First-principles data

[SevenNet-l3i5 (machine-learned potential)] MgCdZn₃O₅ in Imm2 (remark: without LO-TO splitting): top zone-centre optical mode = 551 1/cm
[r2SCAN+D3(BJ)] SbGaTe₃ in P2₁/m (remark: without LO-TO splitting): top zone-centre optical mode = 219 1/cm
[PET-OMAD-S (machine-learned potential)] NaCl-type SrO, [001]–[110] shear strain: +3.6% (remark: without LO-TO splitting): top zone-centre optical mode = 199 1/cm [experiment: unstrained SrO (Fm-3m): highest zone-centre phonon = 224.2 cm⁻¹ (TO mode)]
[r2SCAN+D3(BJ)] TaMoS₃Te in P3m1, (0001) in-plane biaxial strain of -2% (remark: without LO-TO splitting): top zone-centre optical mode = 457 1/cm
[DFT-LDA] GaAlS₃ in R3c (remark: without LO-TO splitting): top zone-centre optical mode = 402 1/cm
[r2SCAN meta-GGA] CsRbNa₂Ti₂O₆ in Amm2, uniaxial strain ε = +3.6% along [100] (remark: without LO-TO splitting): top zone-centre optical mode = 817 1/cm
[MACE-MPA-0 (machine-learned potential)] Ta₂Pb in Cmcm (remark: without LO-TO splitting): top zone-centre optical mode = 135 1/cm
[PET-OMat-S (machine-learned potential)] Pd4AgGaP in P4/mmm (remark: without LO-TO splitting): top zone-centre optical mode = 321 1/cm
[GGA-PBEsol] La2InSi in Amm2 (remark: without LO-TO splitting): top zone-centre optical mode = 253 1/cm
[HSE06 hybrid DFT] CdSe in R3m (remark: without LO-TO splitting): top zone-centre optical mode = 198 1/cm
[r2SCAN meta-GGA] Fr₂Mn₂BrCl₅ in Amm2 (remark: not the ground state; without LO-TO splitting): top zone-centre optical mode = 269 1/cm
[r2SCAN meta-GGA] Ga₂Se₂Te in I4₁md (remark: without LO-TO splitting): top zone-centre optical mode = 285 1/cm
[PET-OMat-S (machine-learned potential)] Pd2Ag2Al in I4/mmm (remark: without LO-TO splitting): top zone-centre optical mode = 306 1/cm
[GGA-PBEsol] SnSi₇C₈ in P4̄m2 (remark: without LO-TO splitting): top zone-centre optical mode = 914 1/cm
[r2SCAN meta-GGA] Ba4Ag2AsP in P2/m (remark: without LO-TO splitting): top zone-centre optical mode = 197 1/cm
[GGA-PBEsol] ZnSe in R3m (remark: without LO-TO splitting): top zone-centre optical mode = 239 1/cm [experiment: ZnSe (zincblende, F-43m): highest zone-centre phonon = 207 cm⁻¹ (Raman scattering)]
[PET-OMat-S (machine-learned potential)] RbZnBi in P6̄m2 (remark: without LO-TO splitting): top zone-centre optical mode = 152 1/cm
[PET-MAD-S 1.6 (machine-learned potential)] Cu2CdGeS2Se2 in Fmm2 (remark: without LO-TO splitting): top zone-centre optical mode = 321 1/cm
[PET-OMAD-S (machine-learned potential)] Ta2Co in I4/mcm, -3% biaxial strain in the (001) plane, other dimensions held (remark: without LO-TO splitting): top zone-centre optical mode = 311 1/cm
[GGA-PBEsol] delafossite AgAlO2 in R-3m, +0.8% biaxial strain in the (0001) plane (remark: without LO-TO splitting): top zone-centre optical mode = 690 1/cm [experiment: unstrained AgAlO2 (3-layer polytype, R-3m): highest zone-centre phonon = 711 cm⁻¹ (powder, Raman)]
[HISS+SOC] BaNb₂O₆ in C2/m, uniaxial strain ε = -1.6% along [001] (remark: without LO-TO splitting): top zone-centre optical mode = 906 1/cm
[GGA-PBEsol] Cd₅S₃Se₂ in R3̄m (remark: without LO-TO splitting): top zone-centre optical mode = 258 1/cm
[r2SCAN meta-GGA] InAl₃P₃Sb in Pmm2, (001) in-plane biaxial strain of -3% (remark: without LO-TO splitting): top zone-centre optical mode = 452 1/cm
[r2SCAN meta-GGA] YScAl₂N₄ in C2/m, (010) in-plane biaxial strain of +2.4% (remark: without LO-TO splitting): top zone-centre optical mode = 670 1/cm
[r2SCAN meta-GGA] Zn4S3Se in P-4m2 (remark: without LO-TO splitting): top zone-centre optical mode = 330 1/cm
[r2SCAN meta-GGA] Li₄CuNBrCl in Imm2, (010) in-plane biaxial strain of -1% (remark: without LO-TO splitting): top zone-centre optical mode = 806 1/cm
[r2SCAN meta-GGA] Pb2CdSn2S5 in R-3m, -1.5% biaxial strain in the (0001) plane (remark: without LO-TO splitting): top zone-centre optical mode = 247 1/cm
[PET-OMAD-S (machine-learned potential)] wurtzite CdTe, under 4 GPa (remark: without LO-TO splitting): top zone-centre optical mode = 169 1/cm [experiment: CdTe (F-43m) at ambient pressure: highest zone-centre phonon = 141 cm⁻¹ (Raman scattering)]
[MACE-MPA-0 (machine-learned potential)] GePbCSn in P4̄m2 (remark: without LO-TO splitting): top zone-centre optical mode = 392 1/cm
[HSE06 hybrid DFT] V₂Ga in I4/mmm (remark: without LO-TO splitting): top zone-centre optical mode = 306 1/cm
[rVV10] MoBr₆ in P3̄1m, under 3 GPa (remark: without LO-TO splitting): top zone-centre optical mode = 232 1/cm
[r2SCAN+D3(BJ)] SbNS₂Cl₆ in Immm (remark: without LO-TO splitting): top zone-centre optical mode = 1551 1/cm